At the DFT (LDA) level, tetragonal Y₅Ir₂Bi (I4/mcm) (compare: mixture) shows a volume in LDA of 24.34 Å³ per atom and a formation energy in LDA of -0.790 eV per atom.
According to DFT-HSE06, Ru2TiGe (Fm-3m) has a calculated least direct gap of 0.91 eV.
At the DFT-r2SCAN level, OsAs3 (Im-3) shows a density of 8.82 g/cm³, an energy above competing phases of 111 meV/atom, a cohesive energy of 4.28 eV/atom and a states at Fermi level of 0.89 per eV per atom.
At the r²SCAN+rVV10 level, orthorhombic InGe₂P (Pmn2₁) (remark: without LO-TO splitting) shows a highest zone-center phonon frequency of 361 cm⁻¹.
At the DFT-r2SCAN level, half-Heusler HfIrSb (F-43m) shows a shear modulus of 79 GPa and a Young's modulus of 204 GPa.
At the DFT-HSE06 level, Ag3TaS4 (Pmn21) shows a strength of the strongest infrared line in HSE06 of 733 km/mol per formula unit, a strength per volume of all the infrared lines in HSE06 of 11.34 km/mol per Å³ and a frequency of the strongest infrared line in HSE06 of 392 cm⁻¹.
According to DFT-r2SCAN, a tetragonal CaCu₂Ga₈(105) slab (I4/mmm) has a work function of 4.3 eV.
According to Boltzmann equation in the hybrid HSE06, tetragonal ZnSnTeO₆ (P4₂nm) (temperature: 300) has a mean lattice thermal conductivity at 300 K by the Boltzmann equation in HSE06 of 14.32 W/(m K), a lattice thermal conductivity in its worst direction at 300 K by the Boltzmann equation in HSE06 of 14.21 W/(m K), a ratio of the best direction's lattice thermal conductivity to the worst's at 300 K by the Boltzmann equation in HSE06 of 1.02, a mean width of the phonons, as a share of their frequency, at 300 K by the Boltzmann equation in HSE06 of 1.26 % and a share of the lattice thermal conductivity that is tunnelling between modes at 300 K by the Boltzmann equation in HSE06 of 2.48 %.
According to r²SCAN+U, monoclinic KFePtO₄ (P2/c) has a volume of 15 Å³ per atom.
According to derived from displacements and Berry phases for the dielectric response (r²SCAN), rhombohedral LiRuO₃ (R3c) has a mean frequency of the polar vibrations of 237 cm⁻¹.
At the DFT-r2SCAN level, the (111) surface of Fe3Cu (Fm-3m) shows a surface energy of 2.4 J/m².
At the DFT-r2SCAN level, triclinic Mg₄HfN₄ (P1̄) shows a bulk modulus of 118 GPa.
According to HSE06 with spin-orbit coupling, on the junction's k-mesh, triclinic Ag₃CuZnBeSi₂Se₇S (P1) (donors: 10, acceptors: 10, bias: 0.3) has a calculated band gap of the junction's crystal, with spin-orbit coupling of 2.25 eV.
At the DFT-r2SCAN level, tetragonal BaLa₂ZnS₅ (I4/mcm) shows a formation energy of -2.2 eV per atom.
At the Boltzmann equation in PET-MAD, on a structure that the potential relaxed and DFT didn't level, cubic LiVRuGe (F4̄3m) (temperature: 300) shows a mean lattice thermal conductivity at 300 K by the Boltzmann equation in a learned potential of 18.55 W/(m K), a lattice thermal conductivity in its best direction at 300 K by the Boltzmann equation in a learned potential of 18.55 W/(m K), a lattice thermal conductivity in its worst direction at 300 K by the Boltzmann equation in a learned potential of 18.55 W/(m K), a ratio of the best direction's lattice thermal conductivity to the worst's at 300 K by the Boltzmann equation in a learned potential of 1.00, a mean lattice thermal conductivity with one isotope of each element at 300 K by the Boltzmann equation in a learned potential of 20.31 W/(m K) and a mean width of the phonons, as a share of their frequency, at 300 K by the Boltzmann equation in a learned potential of 0.50 %.
At the DFT-r2SCAN level, orthorhombic Mg₈Cu₂AgIn₃ (Cmmm) shows a volume of 21 Å³ per atom.
At the HSE06, intrinsic part, bands filled at 300 K level, tetragonal MgRu₂Ir₃ (P4mm) shows a spin Hall conductivity in HSE06 of 1287 ħ/e S/cm and a spin Hall conductivity in HSE06 with the spin along its own flow of 586 ħ/e S/cm.
At the r²SCAN+rVV10 level, an orthorhombic Ge₃Te₂Se(100) slab (Pnma) shows an ionization potential of 4.5 eV.
At the DFT-r2SCAN level, Li19Cu2Zn3Si8 (P-4) shows a contrast of the reflectance between polarisations at 633 nm of 1 points, a mean ε2 of the transitions between bands from 800 to 2500 nm of 9.6, a mean absorption of a small sphere in water from 700 to 1350 nm of 24.6 μm² per μm³ and a mean absorption of a small sphere in water from 400 to 700 nm of 6.7 μm² per μm³.
At the r²SCAN+D4 level, orthorhombic WMo₂B₃ (Cmcm) shows a net magnetic moment of 0.0 μB per atom.
At the DFT-r2SCAN level, orthorhombic TiNb₅InSb (Pmm2) (remark: the magnetic order is undecided) shows a net magnetic moment of 0.0 μB per atom.
At the DFT-r2SCAN level, tetragonal Cs₂In₃ (I4/mmm) shows a volume of 41 Å³ per atom. Measurements on Cs2In3 (I-4m2) find a volume of 39.42 Å³/atom (diffraction).
According to DFT-r2SCAN, a cubic Ta₃Os(211) slab (Pm3̄n) has a surface energy of 3.2 J/m².
At the r²SCANh level, rhombohedral Ca₇(CN₂)₃F₈ (R3̄m) shows a volume of 14 Å³ per atom.
At the DFT-r2SCAN level, CaHgO2 (R-3m) shows a volume of 17 Å³ per atom.
At the DFT-r2SCAN level, monoclinic Al₂Ti₂SiO₉ (C2/c) shows a net magnetic moment of 0.0 μB per atom.
According to DFT-HSE06, rhombohedral Cs₂NaNi₃RhTe₆ (R3̄m) has a calculated least direct gap of 1.21 eV.
According to DFT-r2SCAN, GeSe (P213) has a bulk modulus of 20 GPa. Experiment gives GeSe (Pnma) a bulk modulus of 37.9 GPa.
At the DFT-r2SCAN level, cubic Li₂PtAs (F4̄3m) shows a resistivity at 300 K of a square wire 8 nm wide in r2SCAN of 60.7 μΩ cm.
According to DFT-r2SCAN, cubic LiAg₃ (Pm3̄m) has a volume of 17 Å³ per atom.
At the r²SCAN+U level, Gd2CrTaO7 (Imma) shows a bulk modulus of 193 GPa.
According to r²SCAN+rVV10, zincblende manganese(II) telluride has a formation energy of -0.5 eV per atom. As measured, MnTe (P63/mmc) has a formation enthalpy of -111.3 kJ/mol (powder, 298 K, calorimetry).